Simulation summary

We ran DD-r²SCANH on GeH3Cl (chlorogermane) [#36] and found that its theoretical Eg is 8.01 eV. We ran DFT-HSE06 on Sc2InS [R-3m] (-3% uniaxial strain along [1-100]) and found that its theoretical Eg is 0.00 eV. We ran DFT-PBEsol on Mg2NiGaO6 [#146] (under biaxial strain of -1% in the (0001) plane) and found that its theoretical Eg is 0.00 eV. When theta-alumina is calculated with DFT-HSE06, the theoretical Eg is 6.59 eV. In experiments on it, the band gap is 7.4 eV (θ). We ran DFT-r2SCAN on CdHg3Zn3Te7 [#160] (under biaxial strain of +2.4% in the (0001) plane) and found that its theoretical Eg is 0.30 eV. We ran DFT-PBEsol on MgCd2Zn2O5 [#9] and found that its theoretical Eg is 0.37 eV. We ran DFT-HSE06 on Ti4TaAl5 [P4/mmm] (+1.6% biaxial strain in the (001) plane) and found that its theoretical Eg is 0.00 eV. When Ba3SSe2 [#164] (under biaxial strain of -1% in the (11-20) plane) is calculated with evGW0@PBEsol, the theoretical Eg is 3.44 eV. When cubic antiperovskite Ca3GeO [#221] (at a pressure of 2 GPa) is calculated with DFT-HSE06, the theoretical Eg is 0.49 eV. Experimentally, Ca3GeO (Imma) at ambient pressure has a band gap of 0.8 eV (powder, diffuse reflectance). We ran DFT-r2SCAN on Mo3Co2NiSi3 [P3m1] and found that its theoretical Eg is 0.00 eV. We ran DFT-r2SCAN on Al7P2As3Sb2 [#8] and found that its theoretical Eg is 0.98 eV. We ran HSE06+D3 on C6H10O6 [C2] and found that its theoretical Eg is 6.16 eV. When N [P63/mmc] (+1% biaxial strain in the (0001) plane) is calculated with r²SCAN+D3(BJ), the theoretical Eg is 7.42 eV. Measurements on N2 (Pa-3) find an optical gap of 8.5 eV (film, 6 K, VUV absorption). When CrAl [#227] (under biaxial strain of -1.5% in the (110) plane) is calculated with DFT (LDA), the theoretical Eg is 0.00 eV. When CIF3 (trifluoroiodomethane) [#36] is calculated with PBEsol+D3, the theoretical Eg is 3.01 eV. When Ag5Al6 [#71] is calculated with DFT-PBEsol, the theoretical Eg is 0.00 eV.